formula  symmetry  system  theory  remark  result  experiment
Zr4WZn3  P4/mmm  Ag_{Zn} defect (next to 1 W, 5 Zn and 8 Zr), substitution level 1/12  optPBE-vdW  doubtful: it includes the strain energy of another functional's geometry  substitution energy E_sub 0.57 eV  -
Mg3Au  P63cm  -  DFT (r2SCAN)  -  lattice parameter along the a axis 8.043 angstrom; cell length c 8.519 angstrom  a = 8.072, c = 8.488 Å
Cu5Sb  -  slab cut parallel to the (010) plane, approximately 8 Å thick  hybrid DFT (HSE06)  doubtful  DOS near E_F (about ±0.2 eV) 0.156 states/eV per atom  -
Sn4SeTe3  Cmmm  -  revM06  doubtful  calculated largest E_g near the Fermi energy 1.004 eV; calculated ε(lowest unoccupied) − ε(highest occupied) 1.004 eV  -
HfPd5In4  P4/mmm  (110) surface plane, 4.7 Å thin film  BEEF-vdW  doubtful: it includes the strain energy of another functional's geometry  surface energy 0.85 J/m²  -
Ag2Al  C2/c  -  PET-OMAD-S (machine-learned potential)  -  ΔH_f -0.12 eV/atom  -
NbV5  P-3m1  (10-10) surface, 7.4 Å film  DFT (PBEsol)  -  DOS near E_F (about ±0.2 eV) 1.581 states/eV per atom  -
Mg3Cd3Hg9P2Te13  Cm  closely spaced impurity pair  DFT (r2SCAN)  doubtful  pair interaction energy E_int (negative values indicate attraction) -0.167 eV  -
GaSi3C3N  Pm  -  hybrid DFT (HSE06)  -  ΔH_f -0.39 eV/atom  -
Ta5Nb2  I4/mmm  (101) surface, 9.7 Å film  SevenNet-l3i5 (machine-learned potential)  -  surface energy 2.29 J/m²  -
Sc5SbSe4  Immm  -  MACE-MPA-0 (machine-learned potential)  -  arithmetic mean of the Voigt and Reuss shear moduli 37.60 GPa; Hill-averaged Young's modulus 95.22 GPa; Poisson's ratio ν_H in the Hill approximation 0.266; longitudinal wave velocity of the polycrystalline aggregate 4.801 km s⁻¹; polycrystalline transverse sound velocity 2.709 km s⁻¹; Debye temperature Θ_D from the average sound velocity 322.8 K  -
Ga5AlAs2Sb4  Pm  -  DFT (r2SCAN)  -  calculated largest E_g near the Fermi energy 0.230 eV; calculated ε(lowest unoccupied) − ε(highest occupied) 0.230 eV  -
SnSSe  C2/c  -  HSE06+D3  -  volume 25.1 A^3/atom  -
iodine chloride  Cm  neutral I_{Cl} defect (1-fold site), 32-atom cell, I-rich growth conditions  HSE06+D3(BJ)  doubtful: it includes the strain energy of another functional's geometry  energy of formation -0.78 eV  -
Ta3Nb2V2N7  P3m1  W_{Ta} defect (site 2 of 3), 8.33% W-doped  DFT (r2SCAN)  -  lattice parameter along the a axis 2.894 angstrom; cell length c 19.65 angstrom; mean dopant–neighbour distance over the 6 closest atoms 2.178 angstrom; change in average atomic volume -0.252 %  -
ScHf3Al8  Cm  Ga_{Al} defect (site 2 of 4), substitution level 1/24  r2SCAN+SOC  doubtful: it includes the strain energy of another functional's geometry  substitution energy E_sub 0.04 eV  -
RuWO5  Pmma  -  HSEsol  doubtful: the average over energy may be far from the value at the Fermi level itself, and can even change the other way  DOS near E_F (about ±0.4 eV) 0.126 states/eV per atom  -
NiPtO3  R-3  (11-20) surface plane, 5.1 Å thin film  DFT (PBEsol)  not the ground state  magnetization M 0.18 μ_B/atom  -
Pd5S2  C2/c  -  hybrid DFT (HSE06)  doubtful: it includes the strain energy of another functional's geometry  ΔH_f -0.35 eV/atom  -
Ru2CuAl3  -  slab cut parallel to the (010) plane, approximately 12 Å thick, {110} in cubic notation, with cobalt replacing the outermost ruthenium  DFT (r2SCAN)  -  magnetization M 0.25 μ_B/atom  -
WRu5Al4  P4/mmm  neutral Ru_{W} defect, 40-atom host supercell  MS-PBEl  -  DOS near E_F (about ±0.4 eV) 0.669 states/eV per atom  -
In2Sn7  P-31m  (10-10) surface plane, 14.8 Å thin film  DFT (LDA)  -  workfunction 4.10 eV  -
AgGeSiP3  Cm  (010) surface plane, 7.5 Å thin film  hybrid DFT (HSE06)  -  calculated smallest direct gap 0.906 eV  -
RbKNaSb  F-43m  neutral V_{Na} defect, 32-atom host supercell  DFT (r2SCAN)  -  total spin magnetic moment of the cell 0.984 Bohr magnetons; largest single-site spin moment (m_max) 0.129 Bohr magnetons  -